Calculated properties

formula & symmetry & functional & heat of formation [eV per atom] & measured \\
\hline
Au1 Br4 K1 & I4/mcm & DFT-PBE & -0.72 & Au1 Br4 K1 (P21/c): formation enthalpy -486.1 kJ/mol (isoperibol solution calorimetry) \\